crystal & space group & system & method & remark & result & experimental value \\
\hline
W₂ZrS₅Te & P3m1, #156 & - & HSE06+D3(BJ) & - & formation energy -0.98 eV per atom & - \\
Pb2ZrSnO6 & P4/mmm & - & SevenNet-l3i5 (machine-learned potential) & without LO-TO splitting & highest zone-center phonon frequency 712 cm⁻¹ & - \\
CaCrCoC₂ & I4̄m2, #119 & ↑↑↓ spin order & HSE06 & doubtful & largest spin moment on one atom 1.753 μB & - \\
AlB₄N₅ & I4̄, #82 & - & SevenNet-l3i5 (machine-learned potential) & - & bulk modulus 294 GPa & - \\
Y₆Ga₂O & Fm3̄m, #225 & - & PBEsol & - & lowest optical phonon at the zone centre (negative if imaginary) 21.01 cm⁻¹ & - \\
Sr₂SnO₄ & P4₂/ncm, #138 & ε_[001] = +0.5%, uniaxial & PET-OMAD-S+D3(BJ) (machine-learned potential) & - & volume 14.5 Å³ per atom & - \\
Mn₃N₂ & I4/mmm, #139 & +2% (001) biaxial strain, out-of-plane dimension fixed & r²SCAN & not the ground state; doubtful: a control may not isolate what it is meant to, or may not be quite as described & density of states within about 0.2 eV of the Fermi level 0.439 states/eV per atom; spin polarisation near the Fermi level 0.17 %; largest spin moment on one atom 3.186 μB & unstrained Mn3N2 (I4/mmm): ordered moment = 3.4 μB (for Mn, 11 K, neutron powder diffraction) \\
NbSe2Cl2 & - & sheet, -2% uniaxial strain in its plane, at right angles to a shortest lattice vector & HLE17 & - & mean electron effective mass 1.24 electron masses & - \\
ordered TiIn₀.₈Ga₀.₂ & P4/mmm, #123 & ε_[110] = -3%, uniaxial & r²SCAN & - & volume 18.1 Å³ per atom & - \\
ordered Mn₂FeGe₀.₅Si₀.₅ & P4̄m2, #115 & biaxially strained by -3.6% in the (001) plane & PBEsol & doubtful & strain normal to the (001) plane 4.586 % & - \\
C6H6N2O2 & Pna21 & - & GLLB-SC & - & calculated band gap 4.45 eV & - \\
ordered PbMgS₀.₅Se₁.₅ & P4mm, #99 & biaxially strained by -1.5% in the (110) plane & HSE06 & - & calculated band gap 1.51 eV & - \\